Relaxed structures from a DFT study of Co on B's site in BN (F-43m); neutral

They can include metastable forms, forms that only their symmetry keeps from distorting, and reference structures, such as a clean host or a free molecule. Many lattices were held, and may come from another functional.

A supercell with the defect (31 B, 1 Co and 32 N atoms, net moment 2 μB), relaxed in r2SCAN:
64
Lattice="0 7.2267 0 -7.2267 0 0 0 0 7.2267" pbc="T T T"
B -3.613 0 0
Co 0 0 0
B -5.405 1.834 0.016
B -3.613 3.613 0
B 0 3.613 0
B -1.821 5.392 0.016
N -2.702 0.899 0.898
N -4.498 2.725 0.906
N -0.904 2.716 0.905
N -6.323 4.51 0.905
N -2.728 4.502 0.906
N -4.524 6.328 0.898
N -6.229 1.039 1.039
N -0.997 6.188 1.039
B -5.405 0.016 1.834
B -7.216 1.844 1.844
B -3.604 1.808 1.807
B -5.416 3.617 1.811
B -1.811 3.61 1.811
B -3.622 5.419 1.807
B -0.011 5.383 1.844
B -1.821 7.21 1.834
N -4.498 0.907 2.725
N -0.904 0.905 2.716
N -6.321 2.733 2.733
N -2.711 2.709 2.709
N -4.516 4.517 2.709
N -0.906 4.493 2.733
N -6.323 6.322 2.716
N -2.728 6.32 2.725
B -3.613 0 3.613
B 0 0 3.613
B -5.416 1.811 3.617
B -1.811 1.811 3.609
B -3.613 3.613 3.613
B 0 3.613 3.613
B -5.416 5.415 3.609
B -1.811 5.415 3.617
N -6.323 0.905 4.51
N -2.728 0.907 4.501
N -4.516 2.709 4.517
N -0.906 2.733 4.493
N -6.321 4.493 4.493
N -2.711 4.517 4.517
N -4.498 6.32 4.501
N -0.904 6.322 4.51
B -1.821 0.016 5.392
B -3.622 1.808 5.419
B -0.011 1.844 5.383
B -5.416 3.61 5.415
B -1.811 3.617 5.415
B -7.216 5.383 5.383
B -3.604 5.419 5.419
B -5.405 7.21 5.392
N -0.997 1.039 6.188
N -6.229 6.188 6.188
N -4.524 0.899 6.328
N -6.323 2.716 6.322
N -2.728 2.725 6.32
N -4.498 4.502 6.32
N -0.904 4.51 6.322
N -2.702 6.328 6.328
B -1.821 1.834 7.21
B -5.405 5.392 7.21

A supercell with the defect (107 B, 1 Co and 108 N atoms, net moment 2 μB), relaxed in r2SCAN:
216
Lattice="0 10.84 0 -10.84 0 0 0 0 10.84" pbc="T T T"
B -7.233 0.001 -0.001
B -3.607 0 0
B -9.017 1.842 0.017
B -5.42 1.807 0
B -7.216 3.624 0.002
B 0 3.621 0
B -9.03 5.42 0
B -5.42 5.42 0.001
B -1.81 5.42 0
B -3.624 7.216 0.003
B 0 7.22 0
B -5.42 9.034 0
B -1.823 8.999 0.02
Co -10.838 10.837 0.003
N -6.325 0.904 0.904
N -2.7 0.899 0.9
N -8.108 2.736 0.909
N -4.516 2.71 0.904
N -0.903 2.722 0.906
N -9.935 4.521 0.906
N -6.317 4.521 0.904
N -2.714 4.519 0.905
N -8.126 6.321 0.904
N -4.523 6.319 0.905
N -0.906 6.32 0.906
N -9.938 8.119 0.905
N -6.324 8.13 0.903
N -2.733 8.103 0.91
N -8.141 9.941 0.899
N -4.516 9.936 0.904
N -9.844 1.048 1.041
N -1.002 9.794 1.046
B -9.019 0.018 1.839
B -5.42 0 1.806
B -7.217 1.814 1.812
B -3.609 1.806 1.806
B -9.027 3.628 1.817
B -5.417 3.615 1.808
B -1.809 3.619 1.809
B -7.223 5.422 1.808
B -3.617 5.419 1.809
B 0 5.42 1.81
B -9.032 7.222 1.808
B -5.423 7.226 1.808
B -1.813 7.212 1.817
B -7.231 9.035 1.805
B -3.623 9.026 1.814
B -1.823 10.82 1.841
B -10.829 1.851 1.851
B -0.014 8.989 1.851
N -8.109 0.91 2.734
N -4.517 0.903 2.71
N -0.903 0.905 2.722
N -9.934 2.746 2.746
N -6.318 2.713 2.713
N -2.71 2.71 2.711
N -8.124 4.523 2.715
N -4.517 4.516 2.711
N -0.906 4.521 2.715
N -9.935 6.319 2.715
N -6.323 6.324 2.711
N -2.716 6.317 2.715
N -8.131 8.13 2.71
N -4.523 8.126 2.714
N -0.907 8.093 2.747
N -9.938 9.935 2.721
N -6.324 9.937 2.71
N -2.733 9.93 2.737
B -7.217 0.002 3.623
B 0 0 3.62
B -9.028 1.818 3.628
B -5.417 1.808 3.614
B -1.809 1.808 3.618
B -10.839 3.63 3.629
B -7.223 3.616 3.616
B -3.614 3.613 3.614
B -9.03 5.422 3.617
B -5.42 5.42 3.614
B -1.81 5.418 3.617
B -7.226 7.227 3.613
B -3.618 7.224 3.616
B -0.002 7.211 3.629
B -9.032 9.032 3.618
B -5.423 9.032 3.614
B -1.813 9.023 3.628
B -3.624 10.837 3.624
N -9.935 0.906 4.52
N -6.318 0.905 4.52
N -2.714 0.904 4.52
N -8.124 2.715 4.522
N -4.517 2.711 4.516
N -0.906 2.715 4.521
N -9.935 4.524 4.524
N -6.322 4.518 4.518
N -2.713 4.516 4.517
N -8.127 6.323 4.517
N -4.519 6.322 4.518
N -0.905 6.315 4.525
N -9.935 8.126 4.521
N -6.323 8.129 4.516
N -2.716 8.125 4.523
N -8.126 9.936 4.519
N -4.523 9.936 4.521
N -0.906 9.934 4.52
B -9.03 0 5.42
B -5.42 -0.001 5.42
B -1.81 0 5.42
B -7.223 1.809 5.421
B -3.617 1.808 5.419
B 0 1.81 5.42
B -9.03 3.617 5.422
B -5.42 3.614 5.42
B -1.809 3.617 5.418
B -7.225 5.42 5.42
B -3.615 5.42 5.42
B 0 5.42 5.42
B -9.03 7.223 5.418
B -5.42 7.226 5.42
B -1.81 7.223 5.422
B -7.223 9.032 5.418
B -3.617 9.031 5.422
B 0 9.03 5.42
N -8.126 0.904 6.32
N -4.522 0.904 6.32
N -0.905 0.906 6.32
N -9.934 2.715 6.319
N -6.323 2.711 6.324
N -2.716 2.715 6.318
N -8.127 4.517 6.323
N -4.518 4.517 6.323
N -0.905 4.524 6.316
N -9.935 6.316 6.316
N -6.322 6.322 6.322
N -2.713 6.323 6.324
N -8.124 8.125 6.317
N -4.517 8.129 6.324
N -0.906 8.125 6.319
N -9.935 9.934 6.32
N -6.317 9.936 6.319
N -2.714 9.935 6.321
B -3.622 0.001 7.217
B 0 0 7.219
B -9.031 1.809 7.221
B -5.422 1.808 7.226
B -1.811 1.817 7.212
B -7.225 3.614 7.226
B -3.617 3.616 7.224
B -0.001 3.629 7.211
B -9.03 5.419 7.223
B -5.42 5.42 7.226
B -1.809 5.422 7.223
B -10.839 7.211 7.21
B -7.223 7.224 7.224
B -3.614 7.226 7.227
B -9.027 9.023 7.212
B -5.417 9.032 7.225
B -1.809 9.031 7.221
B -7.216 10.838 7.216
N -9.937 0.906 8.117
N -6.323 0.903 8.13
N -2.73 0.909 8.107
N -8.13 2.711 8.129
N -4.521 2.713 8.127
N -0.905 2.745 8.095
N -9.934 4.521 8.125
N -6.323 4.516 8.129
N -2.716 4.522 8.125
N -8.124 6.318 8.125
N -4.517 6.324 8.129
N -0.906 6.319 8.125
N -9.934 8.094 8.094
N -6.318 8.127 8.127
N -2.71 8.129 8.13
N -8.108 9.931 8.104
N -4.516 9.936 8.13
N -0.903 9.934 8.118
B -5.42 0 9.033
B -1.82 0.014 9.001
B -7.23 1.806 9.034
B -3.622 1.813 9.027
B -0.008 1.851 8.989
B -9.031 3.619 9.031
B -5.422 3.614 9.032
B -1.811 3.628 9.023
B -7.223 5.419 9.031
B -3.617 5.421 9.032
B 0 5.42 9.03
B -9.028 7.212 9.023
B -5.417 7.226 9.032
B -1.809 7.222 9.032
B -10.829 8.989 8.989
B -7.217 9.028 9.026
B -3.609 9.034 9.034
B -9.017 10.823 8.998
N -0.989 1.041 9.799
N -9.844 9.799 9.792
N -8.14 0.9 9.94
N -4.515 0.904 9.936
N -9.937 2.723 9.934
N -6.323 2.71 9.937
N -2.73 2.733 9.931
N -8.126 4.52 9.936
N -4.522 4.52 9.936
N -0.905 4.52 9.934
N -9.935 6.32 9.934
N -6.318 6.32 9.935
N -2.714 6.32 9.936
N -8.109 8.106 9.93
N -4.517 8.13 9.937
N -0.903 8.118 9.935
N -6.325 9.936 9.936
N -2.7 9.94 9.941
B -1.82 1.839 10.826
B -3.622 3.623 10.839
B -7.217 7.217 10.838
B -9.019 9.001 10.822

A supercell with the defect (31 B, 1 Co and 32 N atoms, net moment 2 μB), relaxed in HSE06 with r2SCAN's correction to the forces for the k-mesh:
64
Lattice="0 7.1949 0 -7.1949 0 0 0 0 7.1949" pbc="T T T"
B -5.378 1.831 0.015
B -1.816 5.368 0.016
Co -7.189 7.19 0.004
N -2.692 0.894 0.896
N -4.479 2.713 0.903
N -0.901 2.704 0.902
N -6.297 4.491 0.901
N -2.719 4.479 0.903
N -4.506 6.3 0.895
N -6.202 1.038 1.033
N -1.003 6.158 1.037
B -5.379 0.019 1.826
B -7.184 1.84 1.836
B -3.588 1.801 1.799
B -5.391 3.603 1.802
B -1.803 3.595 1.803
B -3.606 5.396 1.799
B -0.012 5.359 1.836
B -1.816 7.179 1.827
N -4.479 0.902 2.714
N -0.901 0.9 2.705
N -6.294 2.721 2.722
N -2.7 2.696 2.699
N -4.497 4.497 2.698
N -0.904 4.472 2.723
N -6.297 6.294 2.704
N -2.719 6.291 2.715
B -3.596 0.002 3.597
B 0.001 0.001 3.596
B -5.391 1.805 3.599
B -1.802 1.804 3.594
B -7.194 3.598 3.597
B -3.596 3.598 3.597
B -5.391 5.393 3.592
B -1.803 5.392 3.6
N -6.295 0.9 4.491
N -2.715 0.901 4.484
N -4.496 2.697 4.498
N -0.902 2.719 4.476
N -6.294 4.472 4.473
N -2.7 4.496 4.499
N -4.479 6.292 4.481
N -0.901 6.293 4.491
B -1.813 0.015 5.368
B -3.604 1.8 5.395
B -0.007 1.837 5.358
B -5.391 3.595 5.39
B -1.802 3.601 5.391
B -7.183 5.359 5.355
B -3.588 5.396 5.394
B -5.378 7.18 5.364
N -0.988 1.027 6.168
N -6.201 6.162 6.156
N -4.505 0.894 6.3
N -6.295 2.704 6.294
N -2.716 2.711 6.294
N -4.479 4.481 6.293
N -0.901 4.49 6.295
N -2.692 6.299 6.301
B -3.597 0.001 7.193
B -1.813 1.828 7.18
B -3.596 3.598 7.193
B 0.001 3.599 7.193
B -5.379 5.369 7.176

A supercell with the defect (31 B, 1 Co and 32 N atoms, net moment 2 μB), relaxed in PBEsol with r2SCAN's correction to the forces for the k-mesh:
64
Lattice="0 7.2134 0 -7.2134 0 0 0 0 7.2134" pbc="T T T"
Co -0.002 0 0
B -5.397 1.83 0.012
B -1.815 5.385 0.011
N -2.698 0.896 0.898
N -4.492 2.718 0.906
N -0.904 2.711 0.904
N -6.311 4.5 0.905
N -2.723 4.494 0.906
N -4.517 6.315 0.898
N -6.222 1.032 1.038
N -0.99 6.177 1.037
B -5.396 0.014 1.829
B -7.206 1.841 1.839
B -3.597 1.805 1.802
B -5.405 3.61 1.807
B -1.806 3.605 1.806
B -3.614 5.411 1.803
B -0.003 5.373 1.84
B -1.815 7.203 1.829
N -4.491 0.904 2.72
N -0.904 0.903 2.713
N -6.31 2.727 2.729
N -2.707 2.704 2.705
N -4.508 4.508 2.706
N -0.905 4.485 2.728
N -6.311 6.309 2.714
N -2.723 6.308 2.72
B -7.212 0.001 3.606
B -3.606 0.001 3.606
B -5.405 1.809 3.609
B -1.807 1.809 3.603
B -3.606 3.608 3.606
B 0 3.608 3.606
B -5.405 5.406 3.604
B -1.806 5.407 3.608
N -6.312 0.902 4.503
N -2.725 0.904 4.494
N -4.508 2.704 4.51
N -0.906 2.728 4.485
N -6.31 4.484 4.487
N -2.707 4.508 4.51
N -4.492 6.307 4.496
N -0.904 6.309 4.503
B -1.815 0.016 5.383
B -3.614 1.805 5.408
B -0.007 1.841 5.372
B -5.405 3.605 5.405
B -1.807 3.61 5.404
B -7.206 5.374 5.373
B -3.597 5.411 5.409
B -5.397 7.201 5.384
N -0.996 1.038 6.176
N -6.222 6.175 6.181
N -4.518 0.896 6.318
N -6.312 2.711 6.311
N -2.725 2.719 6.309
N -4.491 4.493 6.31
N -0.904 4.5 6.311
N -2.698 6.316 6.317
B -3.605 0.001 7.212
B -1.815 1.831 7.197
B -7.212 3.607 7.212
B -3.606 3.608 7.212
B -5.396 5.384 7.2
